SrHfO3 (Pnma) by SevenNet-l3i5 (machine-learned potential) -> formation enthalpy -3.40 eV/atom [experiment: formation enthalpy = -426.26 kcal/mol (298 K)]
Ga2AlNAs2 (I-4m2) by DFT-PBEsol -> formation enthalpy -0.19 eV/atom
YNi2Si2 (I4/mmm) by PW91 (remark: doubtful: it includes the strain energy of another functional's geometry) -> formation enthalpy -0.86 eV/atom
Al7InP6As2 (C2, #5) by DFT-PBE -> formation enthalpy -0.54 eV/atom
cubic NiP2 by DFT-r2SCAN (remark: doubtful: it includes the strain energy of another functional's geometry) -> formation enthalpy -0.42 eV/atom [experiment: NiP2 (C2/c): formation enthalpy = -129 kJ/mol (powder, thermochemical tables)]
CdZn3Se2Te2 (Cmm2, #35) by PET-OMAD-S+D3(BJ) (machine-learned potential) -> formation enthalpy -0.41 eV/atom
In3Al2AsP4 (Cm) by DFT-PBE -> formation enthalpy -0.36 eV/atom
rock-salt ScN (Fm-3m, #225) by DFT-PBE -> formation enthalpy -1.92 eV/atom [experiment: formation enthalpy = -75 kcal/mol (298 K)]
Li2CdSiGe2 (R3m, #160) by PBEsol+D3(BJ) (remark: doubtful: it includes the strain energy of another functional's geometry) -> formation enthalpy -0.12 eV/atom
Hf2ZrSSe5 (Cm, #8) by r2SCAN+D3(BJ) -> formation enthalpy -1.62 eV/atom
HfZr2S6 (P-3m1) by DFT-PBEsol -> formation enthalpy -1.39 eV/atom
SiGeN2O (P21, #4) by LAK (remark: doubtful: it includes the strain energy of another functional's geometry) -> formation enthalpy -1.26 eV/atom
Sr3As4 (Fdd2, #43) by DFT-PBEsol -> formation enthalpy -0.96 eV/atom
LuIn3 (Pm-3m, #221) by DFT (LDA) -> formation enthalpy -0.43 eV/atom
Al3GaN2As2 (Cmm2, #35) by DFT-PBE -> formation enthalpy -0.44 eV/atom
Fe4Ni3 (C2/m, #12) by DFT-PBE -> formation enthalpy 0.02 eV/atom
La3TeS2 (I4/mmm) by WC -> formation enthalpy -1.94 eV/atom
Sr3Ca3Nb2O8 (Fmmm, #69) by DFT-PBE (remark: doubtful: it includes the strain energy of another functional's geometry) -> formation enthalpy -2.25 eV/atom
NaLiTaNbS6 (R3, #146) by AM05 -> formation enthalpy -1.09 eV/atom
Zr5TiO6 (P-6) by DFT-PBEsol (remark: doubtful: it includes the strain energy of another functional's geometry) -> formation enthalpy -2.91 eV/atom
TaNbCN (R-3m, #166) by PET-OMAD-S (machine-learned potential) -> formation enthalpy -0.97 eV/atom
IrPdSi2 (Pmn21, #31) by r2SCAN+rVV10 (remark: doubtful: it includes the strain energy of another functional's geometry) -> formation enthalpy -0.67 eV/atom
HgPb3S4 (Pm-3m, #221) by SCAN (remark: doubtful: it includes the strain energy of another functional's geometry) -> formation enthalpy -0.45 eV/atom
VPBr (P63mc, #186), ultrathin sheet, thickness 1 layer by PET-OMat-S (machine-learned potential) (remark: doubtful: it includes the strain energy of another functional's geometry) -> formation enthalpy -0.41 eV/atom
YNbO4 (P2/c, #13) by MACE-MPA-0 (machine-learned potential) -> formation enthalpy -3.27 eV/atom
InGaPAs (R3m) by revPBE+D3(BJ) (remark: doubtful: it includes the strain energy of another functional's geometry) -> formation enthalpy -0.21 eV/atom
KAlF4 (P4/mbm, #127) by PET-MAD-S 1.6 (machine-learned potential) -> formation enthalpy -3.67 eV/atom
Sn3ZnO4 (Pmm2, #25) by r2SCAN+D3(BJ) (remark: doubtful: it includes the strain energy of another functional's geometry) -> formation enthalpy -1.38 eV/atom
Sn2GeSeTe2 (P3m1, #156) by PET-OMAD-S (machine-learned potential) -> formation enthalpy -0.27 eV/atom
AgCdIn (Fmmm, #69) by SevenNet-l3i5 (machine-learned potential) -> formation enthalpy -0.04 eV/atom
WHfMo2S5Se3 (Pm, #6) by DFT (LDA) (remark: doubtful: it includes the strain energy of another functional's geometry) -> formation enthalpy -0.98 eV/atom
1T-PtSe2 (P-3m1, #164), ultrathin sheet, thickness 1 layer by SCAN (remark: doubtful: it includes the strain energy of another functional's geometry) -> formation enthalpy -0.50 eV/atom